Calculated properties

With HSE06@PBE, we obtain for t-ZrO$_{2}$ (-2.25% [110] uniaxial strain, lateral dimensions fixed) a calculated bandgap energy of 6.09 eV. Experiment gives unstrained ZrO2 (tetragonal, P42/nmc) a band gap of 5.8 eV. With DFT-PBE, we obtain for ScAlN$_{2}$ (scandium aluminum nitride) (P3m1) a mean atomic volume of 12.6 A^3/atom. With GFN1-xTB (tight binding), we obtain for Ga$_{5}$AlN$_{6}$ (gallium aluminum nitride) (P3m1) (-2.4% isotropic strain within the (0001) plane) a mean atomic volume of 12.4 A^3/atom. With DFT-PBE, we obtain for CoRuNi2Ge4 (Pm) (+2.4% uniaxial strain along [010]) a mean density of states in a window of roughly ±0.2 eV centred on E$_{F}$ of 0.373 states/eV per atom. With PET-OMat-S+D3(BJ) (machine-learned potential), we obtain for Zn$_{2}$CdO$_{3}$ (zinc cadmium oxide) (Cmc2$_{1}$) (+2% isotropic strain within the (001) plane) a lowest optical-branch frequency at the BZ center (negative for an imaginary mode) of 77.18 cm⁻¹. Calculations on Ba2TiRuO6 (P4/mmm) with MACE-MPA-0 (machine-learned potential) yield a mean atomic volume of 13.3 A^3/atom. Calculations on 4H-Au (P63/mmc) (started as P63/mmc) with EAM (force field) yield a mean atomic volume of 17.0 A^3/atom. As measured, Au (Fm-3m) has a volume of 16.96 Å³/atom (diffraction). Calculations on LiGe (lithium germanide) (Immm) with DFT-PBEsol yield a mean density of states in a window of roughly ±0.2 eV centred on E$_{F}$ of 0.179 states/eV per atom and an average v$_{F}$ of 6.667 10⁵ m/s. With DFT-PBEsol, we obtain for GeSi$_{5}$ (P3m1) a Debye characteristic temperature from elastic data of 551.7 K. Calculations on a sheet of NbWS4 (+2.4% biaxial strain in its plane) with DFT-PBEsol yield an E$_{vac}$ − E$_{F}$ of 6.13 eV. Calculations on BaCaHf$_{2}$O$_{6}$ (barium calcium hafnium oxide) (P4/mmm) with MACE-MPA-0 (machine-learned potential) yield a B$_{0}$ of 164 GPa. Calculations on SnSiO$_{4}$ (Pmma) with DFT-PBEsol yield a mean atomic volume of 22.7 A^3/atom. Calculations on Mg$_{2}$SnGeO$_{6}$ (R3) (+0.75% shear deformation between [0001] and [11$\bar{2}$0]) with SevenNet-0 (machine-learned potential) yield an E$_{strain}$ of 0.115 meV per atom and a shear stress τ of 0.449 GPa. Calculations on CeB6 (Pm-3m) with DFT-PBE yield a Poisson's ratio (Voigt–Reuss–Hill average) of 0.218, a longitudinal sound velocity v$_{l}$ (polycrystalline) of 8.213 km s⁻¹, a shear sound speed (polycrystalline) of 4.930 km s⁻¹ and a Debye characteristic temperature from elastic data of 754.3 K. In experiments on CeB6 (Pm-3m), the Debye temperature is 520 K (diffraction, x-ray). Calculations on SC16 GaAs (Pa-3) (-1.5% biaxial strain in the (111) plane) with GFN1-xTB (tight binding) yield an E$_{strain}$ of 3.688 meV per atom and a mean in-plane stress (negative in compression) of -1.792 GPa. With MACE-MPA-0 (machine-learned potential), we obtain for Zr$_{3}$SiGe$_{2}$O$_{12}$ (P2) a lowest optical-branch frequency at the BZ center (negative for an imaginary mode) of -25.90 cm⁻¹.